Computed values

1. rock-salt YN (space group Fm-3m), -1% uniaxial strain along [001]: hybrid DFT (HSE06) calculated minimum direct energy gap 1.496 eV, energy relative to the unstrained structure 1.410 meV per atom, axial stress under uniaxial loading (tensile positive) -3.162 GPa; vs measured: unstrained YN (Fm-3m): smallest direct gap 1.45 eV (powder, optical absorption edge)
2. GaCoF6 (space group R-3): DFT-PBEsol spin polarization P close to the Fermi level -100 %, largest local magnetic moment (spin contribution) 3.111 μ_B
3. HfCaSe3 (space group Amm2, orthorhombic): DFT-PBEsol volume 28 Å³ per atom
4. Mo2Ta (space group P6_3/mmc, hexagonal): vdW-DF3-opt1 volume 17 Å³ per atom
5. cherepanovite (RhAs), uniaxially strained by +1.6% along [001]: DFT (r2SCAN) density of states within about 0.2 eV of the Fermi energy 0.442 states/eV per atom, energy relative to the unstrained structure 1.789 meV per atom, axial stress under uniaxial loading (tensile positive) 2.321 GPa
6. MgLu2S3 (space group P-3m1): DFT (r2SCAN) (remark: without LO-TO splitting) maximum zone-center phonon frequency (no LO-TO splitting) 351 cm⁻¹
7. ordered Hf0.5Ti2.5Sn2 (space group P4/m, tetragonal), (001) plane strained biaxially by +1.5%: r2SCAN-L density of states within about 0.2 eV of the Fermi energy 0.915 states/eV per atom
8. YCr2Si2 (space group I4/mmm), -2% biaxial strain in the (001) plane: DFT (r2SCAN) net spin moment 0.0 μB/atom